Computed values

Crystal & Symmetry & Case & Method & Remark & Result & experimental value \\
\hline
MoN & P6_3mc & - & PBEsol & without LO-TO splitting & top zone-centre optical mode 718 cm⁻¹ & - \\
SnGeBi4Te8 & - & sheet, +2.4% biaxial strain in its plane & r2SCAN & - & energy relative to the unstrained structure 8.164 meV/atom; avg. in-plane σ2D (tension > 0) 2.274 N/m & - \\
TiNb2N3 & C2/m & under biaxial strain of -3.6% in the (001) plane, other dimensions fixed & PBE & - & mean NN distance 2.091 Å; min. Ti–1NN distance 2.052 Å; d_max from Ti to its first coordination shell 2.081 Å & - \\
A15 Ta3Ge & - & - & r2SCAN & - & calculated VBM–CBM gap 0.00 eV & band gap 0 eV (A15 (Cr3Si type), a metal, no gap) \\
In3GaTe4 & P3m1 & +1% (0001) biaxial strain & PBE+D3(BJ) & doubtful: the gap is so narrow that the bands may be crossed or inverted & calculated VBM–CBM gap 0.02 eV & - \\
ZrHfMo4N6 & P-3m1 & -3% uniaxial deformation along [0001] & PBE & - & DOS near EF (about ±0.4 eV) 0.354 states/eV per atom & - \\
TiO2 & Fd-3m & -1.6% uniaxial deformation along [001] & GW (G0W0 from PBE) & - & calculated minimum direct energy gap 5.353 eV & unstrained TiO2 (anatase, I41/amd): smallest direct gap 3.5 eV \\
MgZnO2 & P3m1 & -2% (0001) biaxial strain & GW (G0W0 from PBE) & - & calculated minimum direct energy gap 3.456 eV & MgZnO2 (alloy, P63mc): band gap 4.5 eV (film) \\
beta-Sn3N4 & P63/m & - & PBE & - & elastic stiffness constant C44 33.29 GPa; Voigt-Reuss-Hill Poisson ratio ν_VRH 0.355; HV (empirical estimate) 5.221 GPa; polycrystalline longitudinal sound velocity 5.191 km s⁻¹; transverse wave speed cT in a polycrystalline solid 2.463 km s⁻¹; elastic-constant Debye temperature TD 319.9 K & Sn3N4 (Fd-3m): Vickers hardness 11 GPa (load 1 N) \\
HfZr3O8 & Cmmm & at 4 GPa & PBEsol & - & d_max from Zr to its first coordination shell 2.186 Å; volumetric strain -1.481 % & - \\
TiWS3Te & P3m1 & - & PBE+D3(BJ) & - & volume 19.2 Å^3/atom & - \\
sidorenkite (Na3MnCPO7) & - & -1.6% uniaxial deformation along [010] & PBEsol & - & d_max from Mn to its first coordination shell 2.403 Å; average transverse strain 0.386 % & - \\
Hf3SSe5 & R3 & -0.5% (0001) biaxial strain & optB88-vdW & - & hole conductivity effective mass (directional harmonic mean) 0.283 m_e; energy relative to the unstrained structure 0.569 meV/atom; average in-plane stress (σxx + σyy)/2 (tensile > 0) -0.728 GPa & - \\
CuCo3PtNi3 & P-4m2 & - & MACE-MPA-0 (machine-learned potential) & - & enthalpy of formation 0.00 eV/atom & - \\
PtS2 & - & atomically thin sheet & LDA & - & ionization energy 6.53 eV & - \\
TiTaAl2 & Pmmm & - & PBE & - & lowest ω_opt(Γ) (< 0 if imaginary) 86.47 cm⁻¹ & - \\
Mo4SSe7 & Pm & -1% uniaxial deformation along [100] & r2SCAN+D3(BJ) & - & hole conductivity effective mass (directional harmonic mean) 0.925 m_e; energy relative to the unstrained structure 1.143 meV/atom; σ (uniaxial, tension positive) -1.829 GPa & - \\
Al4P3Sb & Cm & shear strain of +1.2% between the [010] and [001] directions & r2SCAN & doubtful & hole conductivity effective mass (directional harmonic mean) 0.301 m_e & - \\
Ba3ZrSn2O9 & P4/mmm & -1.2% (001) biaxial strain & rigid-ion Morse (force field) & - & volume 14.1 Å^3/atom & - \\
MgPbSSe & R3m & - & PBE & - & hole conductivity effective mass (directional harmonic mean) 0.300 m_e; Voigt–Reuss–Hill shear modulus 29.82 GPa; isotropic Young's modulus in the Voigt–Reuss–Hill (VRH) scheme 76.08 GPa; elastic stiffness constant C11 90.78 GPa; elastic stiffness constant C12 37.12 GPa & - \\
Ag2Co3TaO8 & C2/m & - & PBE+U & - & highest spin moment of any atom 2.960 μB & - \\
hcp Mg & P63/mmc & - & vdW-DF-cx & without LO-TO splitting & top zone-centre optical mode 268 cm⁻¹ & highest zone-centre phonon 7.23 THz (hcp, 290 K, Γ3+ mode, from force-constant fit to measured phonon data) \\
Ta3Hf2N5 & Amm2 & - & LDA & - & volume 10.8 Å^3/atom & - \\
NaLiCl2 & R-3m & - & PBE+D3(BJ) & - & volume 19.0 Å^3/atom & - \\
NaBiZr2O6 & Pmm2 & - & r2SCAN & - & calculated VBM–CBM gap 3.68 eV & - \\
WMoS4 & P-6m2 & +0.75% (0001) biaxial strain & r2SCAN+rVV10 & - & energy relative to the unstrained structure 1.825 meV/atom; average in-plane stress (σxx + σyy)/2 (tensile > 0) 2.208 GPa & - \\
alpha-BeCl2 & Ibam & - & PBE+D3(BJ) & - & volume 22.0 Å^3/atom & volume 22.58 Å³/atom (diffraction) \\
Al6NP3Sb2 & P3m1 & under an applied pressure of 4.5 GPa & PBE & - & calculated VBM–CBM gap 0.00 eV & - \\
Tl2SnCl6 & Fm-3m & under an applied pressure of 1 GPa & RPBE & - & calculated VBM–CBM gap 2.37 eV & - \\
AlB3N3P & Pmm2 & - & vdW-DF-cx & - & hole conductivity effective mass (directional harmonic mean) 0.475 m_e & - \\
Sr3ZrTi2O9 & P-3m1 & +2.25% shear strain between [11-20] and [0001] & PBEsol & - & energy relative to the unstrained structure 2.315 meV/atom; shear stress σs 2.625 GPa & - \\
NaCl-type KBr & - & under an applied pressure of 1 GPa & r2SCAN & - & hole conductivity effective mass (directional harmonic mean) 1.306 m_e; melting point 1106 K & KBr (cubic, Fm-3m) at ambient pressure: melting point 730 °C (single crystal) \\